Calculated properties

monoclinic Fe2O5Ti (space group Cc) by r2SCAN+rVV10 -> largest atomic magnetic moment 3.81 Bohr magnetons, μ_0M_s 0.00 T, energy of the lowest non-ferromagnetic order relative to the ferromagnetic state -225 meV per magnetic atom
rhombohedral Cr3FeO6 (space group R-3) by r2SCAN+U -> largest atomic magnetic moment 3.89 Bohr magnetons, μ_0M_s 0.00 T, energy of the lowest non-ferromagnetic order relative to the ferromagnetic state -91 meV per magnetic atom
monoclinic I6K2Re (space group P21/c) by r2SCAN+rVV10 -> largest atomic magnetic moment 2.12 Bohr magnetons, μ_0M_s 0.00 T, energy of the lowest non-ferromagnetic order relative to the ferromagnetic state -14 meV per magnetic atom
triclinic F6MnV (space group P-1) by r2SCAN+U -> largest atomic magnetic moment 4.18 Bohr magnetons, μ_0M_s 0.66 T, energy of the lowest non-ferromagnetic order relative to the ferromagnetic state 1 meV per magnetic atom
trigonal Mn2NiP2Sr (space group P-3m1) by r2SCAN -> largest atomic magnetic moment 3.10 Bohr magnetons, μ_0M_s 0.00 T, absolute value of the spin polarization at EF 0.0 %, energy of the lowest non-ferromagnetic order relative to the ferromagnetic state -178 meV per magnetic atom
Cs2CrCl4 (space group Cmce) by r2SCAN -> largest atomic magnetic moment 3.45 Bohr magnetons, μ_0M_s 0.21 T, energy of the lowest non-ferromagnetic order relative to the ferromagnetic state 0.0 meV per magnetic atom
tetragonal BFe3N3 (space group P4mm) by r2SCAN (remark: the magnetic order is undecided) -> largest atomic magnetic moment 3.18 Bohr magnetons, μ_0M_s 0.57 T, absolute value of the spin polarization at EF 3 %, energy of the lowest non-ferromagnetic order relative to the ferromagnetic state -79 meV per magnetic atom
cubic CoGeMnNi (space group F-43m) by r2SCAN -> largest atomic magnetic moment 3.64 Bohr magnetons, μ_0M_s 1.44 T, absolute value of the spin polarization at EF 36 %, energy of the lowest non-ferromagnetic order relative to the ferromagnetic state 106 meV per magnetic atom [expt.: CoGeMnNi (alloy, Fm-3m): saturation moment per atom 1.025 μB (5 K, magnetisation isotherm to 50 kOe)]
CeCuGa (space group P-62m) by PBE -> largest atomic magnetic moment 0.53 Bohr magnetons, μ_0M_s 0.00 T, absolute value of the spin polarization at EF 0.0 %, energy of the lowest non-ferromagnetic order relative to the ferromagnetic state -3 meV per magnetic atom
rhombohedral Cl4MnRb (space group R-3) by PBE -> largest atomic magnetic moment 3.45 Bohr magnetons, μ_0M_s 0.26 T, energy of the lowest non-ferromagnetic order relative to the ferromagnetic state 18 meV per magnetic atom
tetragonal IrMnRh (space group P4/mmm) by r2SCAN -> largest atomic magnetic moment 3.59 Bohr magnetons, μ_0M_s 0.00 T, absolute value of the spin polarization at EF 0.0 %, energy of the lowest non-ferromagnetic order relative to the ferromagnetic state -342 meV per magnetic atom
tetragonal AsSeU (space group P4/nmm) by PBE -> largest atomic magnetic moment 2.18 Bohr magnetons, μ_0M_s 0.42 T, absolute value of the spin polarization at EF 88 %, energy of the lowest non-ferromagnetic order relative to the ferromagnetic state 15 meV per magnetic atom [expt.: ordered moment 1.5 μB (ZrSiS type, for U), saturation moment per atom 0.43 μB (4.2 K, spontaneous moment from easy-axis magnetisation)]
Y3Sn (space group Pm-3m) by r2SCAN -> largest atomic magnetic moment 0.54 Bohr magnetons, μ_0M_s 0.25 T, absolute value of the spin polarization at EF 40 %, energy of the lowest non-ferromagnetic order relative to the ferromagnetic state 29 meV per magnetic atom
Sc3Ir9B4 (space group R-3m) by PBE -> largest atomic magnetic moment 0.36 Bohr magnetons, μ_0M_s 0.04 T, absolute value of the spin polarization at EF 31 %, energy of the lowest non-ferromagnetic order relative to the ferromagnetic state 2 meV per magnetic atom
RbCoS2 (space group I-42d) by r2SCAN -> largest atomic magnetic moment 1.77 Bohr magnetons, μ_0M_s 0.00 T, absolute value of the spin polarization at EF 0.0 %, energy of the lowest non-ferromagnetic order relative to the ferromagnetic state -148 meV per magnetic atom
orthorhombic Cl4K2Mn (space group Cmce) by r2SCAN+U+rVV10 -> largest atomic magnetic moment 4.45 Bohr magnetons, μ_0M_s 0.00 T, energy of the lowest non-ferromagnetic order relative to the ferromagnetic state -32 meV per magnetic atom